PET-OMat (a learned potential that was trained on PBE), at its own relaxed structure and not DFT's gives cubic niobium(III) nitride (NbN) (Fm-3m) a formation energy per atom of -0.84 eV per atom. In the lab, NbN (phase not stated) shows a formation enthalpy of -59 kcal/mol (298 K). LAK gives tetragonal InPS4 (I-4) a formation energy per atom of -0.55 eV per atom. r2SCAN gives rock salt chromium(III) nitride a formation energy per atom of -0.86 eV per atom. Experiment gives CrN (Fm-3m) a formation enthalpy of -28.2 kcal/mol (rock salt (B1), 298 K). vdW-DF-cx gives spinel MnFe2O4 (Fd-3m) a formation energy per atom of -1.42 eV per atom. Experimentally, it has a formation enthalpy of -1226 kJ/mol (cubic, 298 K). rev-vdW-DF2 gives beta-gallium monosulfide a formation energy per atom of -0.68 eV per atom. As measured, GaS (P63/mmc) has a formation enthalpy of -210 kJ/mol, or -1.088 eV/atom (298 K). B3LYP gives β-gallium sesquiselenide a formation energy per atom of -0.71 eV per atom. When Ga2Se3 (phase not stated) is measured, the formation enthalpy is -406 kJ/mol (298 K, emf cell). r²SCANh predicts that tetragonal La5Si3 (I4/mcm) has a formation energy per atom of -0.71 eV per atom. PBE+D3 gives pyrite-type manganese diselenide (remark: D3 may have made this false) a formation energy per atom of -0.44 eV per atom. As measured, it has a formation enthalpy of -180.5 kJ/mol, or -0.62359 eV/atom (298 K). PBE+D3 gives tetragonal diplatinum silicide a formation energy per atom of -0.73 eV per atom. As measured, Pt2Si (I4/mmm) has a formation enthalpy of -190 kJ/mol (298.15 K, calorimetry). r²SCAN+rVV10 predicts that orthorhombic Cs2Cd3Te4 (Ibam) has a formation energy per atom of -0.87 eV per atom. r²SCANh predicts that hematite (diiron trioxide) has a formation energy per atom of -1.83 eV per atom. Experimentally, it has a formation enthalpy of -196.5 kcal/mol (α, 298 K). revTPSS predicts that HoN (Fm-3m) has a formation energy per atom of -1.83 eV per atom. As measured, it has a formation enthalpy of -356 kJ/mol, or -1.84 eV/atom (rock salt). optB86b-vdW predicts that tolbachite (copper dichloride) (C2/m) has a formation energy per atom of -0.68 eV per atom. As measured, it has a formation enthalpy of -220.1 kJ/mol, or -0.7604 eV/atom (298 K). r²SCAN, corrected for spin-orbit coupling gives K2Hg(CN)4 (Fd-3m) a formation energy per atom of -0.02 eV per atom. Experiment gives K2Hg(CN)4 (Fd-3m) a formation enthalpy of -32.2 kJ/mol. revPBE+D3 predicts that cubic NdIr2 (Fd-3m) has a formation energy per atom of -0.65 eV per atom. In the lab, it shows a formation enthalpy of -203 kJ/mol (give or take 0.016, by direct synthesis calorimetry). SCAN predicts that orthorhombic CsGeB3O7 (Pna2_1) has a formation energy per atom of -2.41 eV per atom. MS2 predicts that monoclinic K2AgIn3Se6 (C2/c) has a formation energy per atom of -0.76 eV per atom. HSE06+D3 gives cubic SmRh2 (Fd-3m) a formation energy per atom of -0.88 eV per atom. As measured, it has a formation enthalpy of -196.5 kJ/mol (direct synthesis calorimetry at 1273 K). r²SCAN+rVV10 gives diopside (CaMgSi2O6) (C2/c) a formation energy per atom of -3.25 eV per atom. Experiment gives CaMgSi2O6 (C2/c) a formation enthalpy of -3206.2 kJ/mol (diopside, 298 K). vdW-DF-cx gives cubic zirconium tungstate (ZrW2O8) (P2_13) a formation energy per atom of -2.50 eV per atom. revTPSS gives B35 iron monogermanide a formation energy per atom of -0.18 eV per atom. PBEsol predicts that BiNbO4 (Pnna) has a formation energy per atom of -2.17 eV per atom. HSE06 predicts that NaCl-type potassium iodide has a formation energy per atom of -1.63 eV per atom. Measurements on KI (Fm-3m) find a formation enthalpy of -78.3 kcal/mol (NaCl type, 298 K). SCAN predicts that trigonal CaZn2N2 (P-3m1) has a formation energy per atom of -0.53 eV per atom. HSE06+D3 predicts that tetragonal thallium selenide iodide (Tl6SeI4) (P4/mnc) has a formation energy per atom of -0.60 eV per atom. Measurements on Tl6SeI4 (P4/mnc) find a formation enthalpy of -609.7 kJ/mol (298 K, EMF). r²SCAN-L gives CaMg2Bi2 (P-3m1) a formation energy per atom of -0.62 eV per atom. PBEsol gives tetragonal LaC2 (I4/mmm) a formation energy per atom of -0.13 eV per atom. When it is measured, the formation enthalpy is -17 kcal/mol (298 K). PBE predicts that cubic ScNi (Pm-3m) has a formation energy per atom of -0.51 eV per atom. In the lab, ScNi (Pm-3m) shows a formation enthalpy of -89.3 kJ/mol (give or take 0.024, by direct synthesis calorimetry). revPBE+D3 gives β-cesium sulphate a formation energy per atom of -1.89 eV per atom. Experimentally, Cs2SO4 (Pnma) has a formation enthalpy of -349.8 kcal/mol (298 K). HSEsol predicts that NaCl-type caesium hydride has a formation energy per atom of -0.22 eV per atom. Experiment gives it a formation enthalpy of -54.2 kJ/mol (at 298 K, from a table of recommended values). LDA gives rhombohedral YbFe2O4 (R-3m) a formation energy per atom of -2.03 eV per atom. r2SCAN gives C15 ZrCo2 a formation energy per atom of -0.22 eV per atom. In experiments on it, the formation enthalpy is -107 kJ/mol (298 K, direct synthesis calorimetry).